PBEsol run on ScSbTe3, 2D sheet (remark: doubtful: the k-points may have missed a band edge, or a crossing of bands) finished: E_vac − E_CBM = 3.44 eV
PW91 run on Na2Mg2CSe [Pmm2] finished: mean density of states in a window of roughly ±0.2 eV centred on E_F = 0.070 states/eV per atom
vdW-DF run on VCaAsO6 [Cm, #8] finished: V/N = 15.0 Å3/atom
PBE run on Lu3Ru2 intermetallic [P63/m, #176] (remark: doubtful) finished: mean density of states in a window of roughly ±0.2 eV centred on E_F = 0.456 states/eV per atom
PBEsol run on Cd2AsF [P-6m2] finished: mean density of states in a window of roughly ±0.2 eV centred on E_F = 0.131 states/eV per atom
PBE run on alpha-Ti [P63/mmc, #194], +0.5% strain applied along the [1-100] axis finished: mean density of states in a window of roughly ±0.2 eV centred on E_F = 1.087 states/eV per atom, energy relative to the unstrained structure = 0.169 meV per atom, uniaxial tensile stress (negative in compression) = 0.595 GPa
PBE run on aluminum vanadium oxide (AlVO4) [I-4m2, #119] finished: formation enthalpy = -2.52 eV/atom
PBE+D3(BJ) run on Sr2NF [R-3m, #166] (remark: doubtful) finished: directionally averaged hole effective mass (harmonic mean) = 2.737 m₀
SevenNet-0 (machine-learned potential) run on barium niobium tin oxide (Ba2NbSnO6) [P4/mmm, #123] finished: incompressibility = 116 GPa
PBE run on lead zinc telluride (PbZnTe2) [P-4m2, #115] finished: lowest zone-center optical phonon frequency (negative if imaginary) = 33.99 1/cm
MACE-MPA-0 (machine-learned potential) run on indium lithium oxide (In3Li5O4) [C2/m, #12] finished: formation enthalpy = -1.27 eV/atom
r²SCAN run on B4N3P [Amm2, #38] (remark: doubtful: it includes the strain energy of another functional's geometry) finished: formation enthalpy = -0.64 eV/atom
LDA run on rubidium sodium sulfide (RbNa5S6) [Amm2, #38] finished: conduction-band effective mass = 0.34 m₀
WC run on W3MoN4 [P3m1] finished: mean density of states in a window of roughly ±0.2 eV centred on E_F = 0.658 states/eV per atom
WC run on KNbO3 [P4mm], -2.25% uniaxial strain along [110] finished: V/N = 12.7 Å3/atom [experimental value: unstrained KNbO3 (P4mm): volume 12.98 Å³/atom (diffraction)]
PBEsol run on scandium tantalum nitride (ScTaN2) [P63/mmc, #194], shear strain of +3% between the [0001] and [1-100] directions finished: mean distance to the closest neighbouring atom = 2.170 Å, shortest N–X distance (X in the first shell) = 2.162 Å, longest center-to-vertex distance in the N coordination polyhedron = 2.233 Å
HSEsol run on ordered Hf0.25Zr0.75Se2 [P-3m1, #164], +1.5% biaxial strain parallel to (0001), zero out-of-plane strain finished: calculated band gap = 0.71 eV
optB88-vdW run on Pb2TiSnO6 [P4/mmm], P4/mmm order with 67% unlike pairs finished: V/N = 13.4 Å3/atom
GFN1-xTB (tight binding) run on B2NAs [P-4m2], +0.5% biaxial strain in the (110) plane finished: lowest zone-center optical phonon frequency (negative if imaginary) = 309.1 1/cm
SevenNet-0 (machine-learned potential) run on ordered Mg0.25Zn0.75Se [R3m, #160] finished: elastic stiffness c44 = 17.88 GPa
WC run on VZr3CN3 [Amm2, #38] finished: total magnetic moment per atom = 0.08 μB/atom
PBE run on ordered Si0.375Ge0.625 [Pm, #6], under biaxial strain of +1% in the (010) plane (remark: doubtful: the gap is so narrow that the bands may be crossed or inverted) finished: calculated band gap = 0.12 eV
LDA run on scandium aluminum oxide (ScAl3O6) [Pm, #6], constrained to the GaAl3O6 lattice finished: calculated band gap = 3.25 eV
PBEsol run on rhombohedral perovskite AlLaO3, under biaxial strain of +3% in the (11-20) plane (remark: without LO-TO splitting) finished: highest Γ-point phonon frequency = 707 1/cm
r²SCAN run on YHg [Pm-3m], -1% biaxial strain in the (001) plane (remark: without LO-TO splitting) finished: highest Γ-point phonon frequency = 101 1/cm
r²SCAN run on W3MoO12 [P4/mmm], -1.2% biaxial strain in the (110) plane finished: lattice strain Δd/d_0 of the (110) planes = 0.942 %
LDA run on Ni [P63/mmc, #194], initial space group P63/mmc (remark: doubtful: it includes the strain energy of another functional's geometry) finished: total energy with respect to the face-centered cubic phase = 11.73 meV per atom
PET-MAD-S 1.6 (machine-learned potential) run on In6Se7 [P21/m] finished: lowest zone-center optical phonon frequency (negative if imaginary) = 21.96 1/cm
PBE0 run on ScGe2SbTe5 [P3m1, #156], under biaxial strain of +1% in the (0001) plane finished: calculated band gap = 1.24 eV
GW (G₀W₀@PBE) run on strontium scandium lead oxide (SrSc2PbO6) [R32, #155] finished: calculated direct band gap = 0.882 eV
optB88-vdW run on MnFeCo3Pd3 [Pmmm], +4.5% shear strain between [100] and [001] finished: calculated band gap = 0.00 eV
PBEsol run on cubic perovskite SnPbO3 finished: conduction-band effective mass = 0.24 m₀